Simulation summary

rhombohedral CrBr3; LDA; cell volume per atom: 24.3 Å³/atom [experimental value: volume = 25.74 Å³/atom (diffraction)]
tetragonal Ba3InS4Cl (I4/mcm); r²SCAN+rVV10; lattice parameter a: 8.335 Å; unit-cell parameter c: 14.435 Å [experimental value: a = 8.361, c = 14.381 Å (296 K, diffraction)]
GdPt2 (Fd-3m); PET-OMATPES (a learned potential that was trained on r²SCAN), at its own relaxed structure and not DFT's; cell volume per atom: 18.9 Å³/atom [experimental value: volume = 18.54 Å³/atom (diffraction)]
A15 Mo3Ga (Pm-3n); r²SCAN+D4; cell volume per atom: 14.9 Å³/atom [experimental value: volume = 15.06 Å³/atom (40 K, diffraction)]
tetragonal NdVO4 (I41/amd); r²SCAN0 (remark: the highest polar mode's); zone-center TO phonon frequency: 836 1/cm
monoclinic CrF2 (P21/c); r²SCAN+D3 (remark: D3 may have made this false); E_form: -2.71 eV/atom [experimental value: formation enthalpy = -186.3 kcal/mol (298 K)]
hexagonal Mn5Si3 (P63/mcm); OFR2; magnetic moment: 1.50 μ_B/atom
perovskite GdScO3; HSEsol; lattice parameter a: 5.699 Å; b-axis length: 7.875 Å; unit-cell parameter c: 5.435 Å [experimental value: a = 5.745, b = 7.931, c = 5.481 Å (orthorhombic perovskite, Pnma setting, powder X-ray diffraction, on the paper's own axes)]
tetragonal Cs2Hg6S7 (P42nm); PBE+D3; cell volume per atom: 27.6 Å³/atom [experimental value: volume = 27.62 Å³/atom (215 K, diffraction)]
zircon-type YbPO4; rVV10; magnetic moment: 0.17 μ_B/atom
scheelite-type CaMoO4 (I41/a); LDA; electronic contribution to the dielectric constant: 4.24
rocksalt LiH; B3LYP; electronic contribution to the dielectric constant: 3.68 [experimental value: electronic permittivity = 3.6 (low temperature)]
orthorhombic BaLa2In2S7 (Pbam), using the r²SCAN-relaxed structure; evGW0; calculated VBM–CBM gap: 2.79 eV
thenardite (Na2SO4); revPBE; static relative permittivity: 6.8 [experimental value: static permittivity = 7.9 (298 K)]
cubic NbC; revTPSS; longitudinal wave velocity v_l: 8.75 km s⁻¹; shear-wave speed: 5.24 km s⁻¹; Debye temperature θ_D: 767 K [experimental value: Debye temperature = 740 K (NaCl type, from elastic constants)]
cubic Laves phase LuAl2; rev-vdW-DF2; E_form: -0.49 eV/atom
trigonal Ba3Bi2TeO9 (P-3c1), using the r²SCAN-relaxed structure; G0W0 and the Bethe-Salpeter equation, for the lowest exciton, which may be dark or indirect (remark: estimated for the indirect exciton, with the direct one at 3.50 eV); calculated optical band gap: 3.35 eV
trigonal TiBr2 (P-3m1); MS2; lattice parameter a: 3.864 Å; unit-cell parameter c: 6.661 Å [experimental value: a = 3.629, c = 6.492 Å (CdI2 type)]
trirutile CoSb2O6; r²SCAN+D4; longitudinal wave velocity v_l: 7.15 km s⁻¹; shear-wave speed: 3.87 km s⁻¹; Debye temperature θ_D: 563 K
orthorhombic Tb4GaSbS9 (Aea2); PBE; cell volume per atom: 22.4 Å³/atom [experimental value: volume = 21.94 Å³/atom (293 K, diffraction)]
AlSb; HSE06, corrected for spin-orbit coupling; calculated VBM–CBM gap: 1.55 eV [experimental value: band gap = 1.65 eV (indirect)]
fct FePt; rVV10; magnetic moment: 1.62 μ_B/atom [experimental value: net moment = 1.7 μB/atom]
C15 ZrCo2; LAK; cell volume per atom: 15.1 Å³/atom [experimental value: volume = 13.89 Å³/atom (diffraction)]
HfPtSn (F-43m); r²SCAN+D3; E_form: -1.09 eV/atom
monoclinic BaSm2Ti4O12 (Pm); HSEsol (remark: 4f levels left out); calculated VBM–CBM gap: 3.83 eV
Cu2CoSnS4 (I-42m); LDA; spin magnetic moment of Co: 1.44 Bohr magnetons
monoclinic KSb5S8 (Pc), structure from r2SCAN with the rVV10 vdW correction; G₀W₀@r²SCAN, plus r²SCAN's shift by spin-orbit coupling; calculated VBM–CBM gap: 2.28 eV [experimental value: optical gap = 1.82 eV (crystalline)]
orthorhombic Cs2CdGe3S8 (P212121); B3LYP; E_form: -0.82 eV/atom
foordite SnNb2O6; HSE06; calculated smallest direct gap: 2.77 eV
hexagonal Zn2Mo3O8 (P63mc), based on the r²SCAN + U crystal structure; HISS; calculated VBM–CBM gap: 3.50 eV [experimental value: band gap = 1.75 eV (polar hexagonal A2Mo3O8 (kamiokite type), single crystal, optical transmittance)]
rhombohedral KBiSe2 (R-3m); r2SCAN; cohesive energy E_coh: 2.97 eV/atom
tetragonal Mn2B (I4/mcm); PBE+D3 (remark: in its own antiferromagnetic order); magnetic moment: 0.00 μ_B/atom